Calculated properties

| compound | space group | case | method | atomic volume [Å³/atom] | experimental value |
|---|---|---|---|---|---|
| Hf1 S8 Sn2 V1 | P3m1, no. 156 | - | rev-vdW-DF2 | 21 | - |
| AgFeP | P4/nmm | at 1.5 GPa | HSE | 13 | - |
| Cu5 Si1 | P6̄2m, no. 189 | - | LDA | 11 | - |
| α-PbO₂ | - | P = 6 GPa | GGA-PBEsol | 13 | PbO2 (Pbcn) at ambient pressure: volume = 13.49 Å³/atom (diffraction) |